PtNi3Al4 (100) surface (space group Cmmm, orthorhombic), 8.7 Å film by DFT (PBEsol) → mean distance to the nearest neighbour 2.462 Å, distance between the film's outermost nuclei 8.360 Å, shortest distance between two atoms 2.411 Å
In2Ga4N3As3 (space group P3m1) by MACE-MPA-0 (machine-learned potential) → shear modulus (Hill average) 28.26 GPa, Young's modulus (Hill average) 75.81 GPa, elastic constant C11 109.2 GPa, elastic constant C12 60.06 GPa, elastic constant C13 58.71 GPa, elastic constant C33 148.8 GPa
ordered MoSSe0.5Te0.5 (space group P3m1, trigonal), neutral vacant molybdenum site (Va_Mo) (next to 3 S and 3 Te), 24-atom cell by rev-vdW-DF2 → mean outward shift of the defect site's first shell of neighbours -0.053 Å, largest shift of a host atom 0.162 Å
NbS2, neutral vacant niobium site (Va_Nb) in a sheet, 36-atom cell, S-rich by DFT-LDA (remark: doubtful) → formation energy 1.44 eV
B2 FeAl (110) surface, 4.1 Å film by DFT (PBEsol) (remark: doubtful: it includes the strain energy of another functional's geometry) → surface energy 2.13 J/m²
CuInAl (space group Amm2, orthorhombic) by r2SCAN meta-GGA → density of states within about 0.4 eV of the Fermi level 0.323 states/eV per atom
TiNbO4 (space group P2_1/c, monoclinic) by MACE-MPA-0 (machine-learned potential) → formation energy -2.88 eV per atom
PdAu, (11-20)-oriented slab, about 8 Å thick ({110} on the underlying cubic axes) by RPBE → work function 4.86 eV
HfSnSe4 (space group C2/m), sheet, 2 layers by PBE+D3(BJ) → cleavage energy 0.40 J/m²
rock-salt GeC (space group Fm-3m, cubic) by DFT (PBE) (remark: doubtful) → density of states within about 0.4 eV of the Fermi level 0.362 states/eV per atom
alpha-ZrNI (space group Pmmn, orthorhombic), atomically thin sheet, 2 layers by PBE0@PBE → calculated band gap 3.20 eV
CoAg (11-20) surface (space group P-6m2, hexagonal), 5.3 Å film by DFT (PBE) (remark: doubtful: it includes the strain energy of another functional's geometry) → surface energy 1.33 J/m²
LaYO3 (11-20) surface (space group P3m1, trigonal), 3.8 Å film by DFT (PBE) (remark: doubtful: it includes the strain energy of another functional's geometry) → surface energy 0.93 J/m²
fct FePt by WC → density of states within about 0.2 eV of the Fermi level 0.636 states/eV per atom, mean Fermi velocity 5.206 10⁵ m/s, spin polarisation near the Fermi level -33.21 %, largest spin moment on one atom 2.869 μB [measured: ordered moment = 2.8 μB (for Fe, by neutron diffraction, on a bulk sample)]
ordered W0.5Mo0.5S2 (space group P-6m2, hexagonal), bismuth on the molybdenum site (Bi_Mo), 1 in 4 by PBE+D3(BJ) → substitution energy 6.31 eV
face-centered cubic Sc by DFT (PBEsol) → bulk modulus 54 GPa [measured: Sc (α, close-packed hexagonal, P63/mmc): bulk modulus = 56.6 GPa (300 K)]
B2 CoFe (space group Pm-3m), (110) surface, 5.9 Å film by DFT (PBE) → density of states within about 0.2 eV of the Fermi level 0.757 states/eV per atom, spin polarisation near the Fermi level -53.67 %, largest spin moment on one atom 2.812 μB
In2Al2SiO8 (space group C2/m, monoclinic) by DFT (PBE) → mean electron effective mass 0.32 electron masses
NbP (110) surface (space group I4_1md, tetragonal), 5.9 Å film by DFT (PBE) (remark: doubtful: it includes the strain energy of another functional's geometry) → surface energy 2.19 J/m²
ordered KCl0.6Br0.4 (100) surface (space group C2/m, monoclinic), 6.6 Å film by DFT (PBE) → ionization potential 5.34 eV
LaLuO3 (11-20) surface (space group P3m1, trigonal), 5.6 Å film by DFT (PBEsol) (remark: doubtful: it includes the strain energy of another functional's geometry) → surface energy 1.26 J/m²
ZrAgZnC2 (100) surface (space group I-4m2, tetragonal), 6.1 Å film by revPBE → work function 3.17 eV
Al3Ga3P2As3Sb (space group Cm, monoclinic) by GFN1-xTB (tight binding) → volume 23.1 Å³ per atom
Sn2SiGe3 (space group P3m1, trigonal), gallium on the tin site (Ga_Sn) (next to 4 Ge), 1 in 8 by DFT-LDA → density of states within about 0.4 eV of the Fermi level 0.133 states/eV per atom